Simulation summary

orthorhombic Ca2CoO3 (space group Immm), cell parameters taken from Ca2MnO3; LDA; net magnetic moment 0.00 μB/atom
hexagonal moly disulfide (space group P-6m2), biaxially strained by +1.5% in the (0001) plane; HSE06+D3; strain normal to the (0001) plane -0.530 %
tetragonal SbPTe (space group P4/nmm); HSE12 (remark: doubtful); density of states within about 0.2 eV of the Fermi level 0.449 states/eV per atom
tetragonal Nb5Se4 (space group I4/m), under uniaxial strain of -0.75% in the [100] direction; PET-OMAD-S (machine-learned potential); energy relative to the unstrained cell 0.336 meV/atom; uniaxial stress, positive in tension -0.775 GPa
PbMn2F6 (space group P-31m); SCAN; largest spin moment on one atom 4.613 μB
triclinic tungsten(VI) sulfide (space group P-1); rVV10; formation energy -0.48 eV/atom
orthorhombic TaCoNi2 (space group Amm2); SCAN; reflectance at 589 nm 59.55 %; refractive index at 589 nm 4.705; extinction coefficient at 589 nm 3.740; refractive index at 193 nm 1.308; extinction coefficient at 193 nm 2.604
Sn4Zn2S3Se3 (space group C2/m), on the lattice of Pb4Zn2S3Se3; r2SCAN; mean distance to the nearest neighbour 2.718 Å; mean distance from the Sn site to its 6 nearest neighbours 3.002 Å
monoclinic Ge2TeSe6 (space group C2/m), cell parameters taken from Sn2TeSe6; r2SCAN+rVV10; density of states within about 0.2 eV of the Fermi level 0.098 states/eV per atom
tetragonal UGa3 (space group P4/mmm); PBEsol+SOC (remark: not the ground state); net magnetic moment 0.00 μB/atom
tetragonal CuBS2 (space group I-42d), [110]–[001] shear strain: +3.38%; GLLB-SC; theoretical band gap 3.06 eV; vs lab value: CuBS2 (I-42d): optical gap 3.61 eV (at an unstated temperature, by diffuse reflectance, on a powder)
tetragonal TiFe2Al (space group P4/mmm); LDA; theoretical band gap 0.00 eV
monoclinic In7AlAs2Sb6 (space group Pm); PBEsol; formation energy -0.10 eV/atom
tetragonal Pb2NbTaO6 (space group P4/mmm), at 12 GPa; r2SCAN; density of states within about 0.2 eV of the Fermi level 0.391 states/eV per atom
Y2Co5Sb2 (space group P4/mmm); PBEsol; bulk modulus 118 GPa
cubic aluminium nitride (space group Fm-3m), under uniaxial strain of -2% in the [110] direction; r2SCAN; theoretical smallest direct gap 6.721 eV; vs lab value: AlN (F-43m): smallest direct gap 5.93 eV (film, spectroscopic ellipsometry)